First-principles data

InSbS3, isolated sheet by GGA-PBEsol => minimum optical phonon frequency ω_min at the Γ point (imaginary modes negative) 43.60 1/cm
IrNiSi2 (Pm) by GGA-PBE (remark: doubtful: it includes the strain energy of another functional's geometry) => enthalpy of formation -0.58 eV per atom
GeZrTi2O8 (Imm2), on the lattice of HfZrTi2O8 by GGA-PBE => electron band mass 0.83 m_0
Nb3TaO8 (Cmmm) by r²SCAN (remark: doubtful) => mean bond length between the Ta site and its 6 nearest neighbours 2.016 angstrom
Mn4ZnO8 (C2/m), +2.4% biaxial strain in the (001) plane, other dimensions held by CHGNet 0.3.0 (machine-learned potential) => energy relative to the unstrained structure 9.543 meV/atom, ⟨σ∥⟩ (tension positive) 5.205 GPa
CSi3O8 (P3m1) by SevenNet-0 (machine-learned potential) => minimum optical phonon frequency ω_min at the Γ point (imaginary modes negative) -196.9 1/cm
Ga2TeSe, isolated sheet by r2SCAN+D3(BJ) => directional harmonic mean hole mass ⟨1/mh*⟩⁻¹ 0.205 m_0
β-InSe (P63/mmc), -3% biaxial strain in the (0001) plane by r2SCAN+D3(BJ)-ATM (remark: without LO-TO splitting) => highest Γ-point phonon frequency 240 1/cm; vs observed: unstrained InSe (P63/mmc): highest zone-centre phonon 227 cm⁻¹ (micro-Raman at room temperature)
carborundum (Pnnm) by revPBE+D3(BJ) => mean atomic volume 10.6 Å^3/atom; vs observed: SiC (R3m): volume 10.34 Å³/atom (diffraction)
TaVN2 (Pmm2) by SCAN => mean atomic volume 9.7 Å^3/atom
K2PtSeS (Pmmm), -1.6% biaxial strain in the (001) plane by PBE0@PBE => calculated electronic band gap 2.78 eV
Ti2Ga (P6_3/mmc) by r²SCAN => density of states within about 0.2 eV of the Fermi energy 1.070 states/eV per atom
MgY4Ni (F-43m) by GGA-PBE => mean atomic volume 26.5 Å^3/atom
GaAl3N4 (P3m1), +0.8% uniaxial strain along [0001] by GW (G0W0@PBE) => calculated electronic band gap 4.74 eV; vs observed: Al0.75Ga0.25N (alloy, wurtzite, P63mc): band gap 5.25 eV (film, 300 K, deep-UV photoluminescence)
B3AsSb2 (I-4m2) by GGA-PBE => mean atomic volume 17.2 Å^3/atom
WMo2Si6 (C222), +2% uniaxial strain along [100], other dimensions held by PET-MAD-S 1.6 (machine-learned potential) => minimum optical phonon frequency ω_min at the Γ point (imaginary modes negative) 157.1 1/cm
BaSi2 (P6/mmm) by RPBE => minimum optical phonon frequency ω_min at the Γ point (imaginary modes negative) -37.67 1/cm
hexagonal gallium monophosphide by MS2 => mean atomic volume 20.7 Å^3/atom; vs observed: GaP (F-43m): volume 20.24 Å³/atom (diffraction)
dicopper sulfide (Pn-3m) by HSE => calculated electronic band gap 2.60 eV; vs observed: Cu2S (P21/c): band gap 1.2 eV (indirect)
HfZr2CN2 (P3m1) by PET-OMAD-S (machine-learned potential) => mean atomic volume 12.0 Å^3/atom
Lu3Co6Ge2 (Im-3m) by GGA-PBE => maximum atom-resolved spin moment 0.690 μ_B
rhombohedral LaAlO3 (R-3c), +1.5% uniaxial strain along [11-20] by GGA-PBEsol (remark: without LO-TO splitting) => highest Γ-point phonon frequency 742 1/cm
NbAs (P63/mmc) by GGA-PBE => density ρ 7.741 g cm⁻³, average nearest-neighbour interatomic distance 2.651 angstrom, unit cell dimension a 3.439 angstrom, cell parameter along the c axis 7.028 angstrom, mean bond length between the As site and its 6 nearest neighbours 2.651 angstrom; vs observed: NbAs (tetragonal, I41md): density 7.93 g/cm³
chalcopyrite CuGaSe2 (I-42d) by PBEsol+D3(BJ) (remark: without LO-TO splitting) => highest Γ-point phonon frequency 258 1/cm; vs observed: highest zone-centre phonon 273 cm⁻¹ (chalcopyrite, single crystal, E mode, Raman)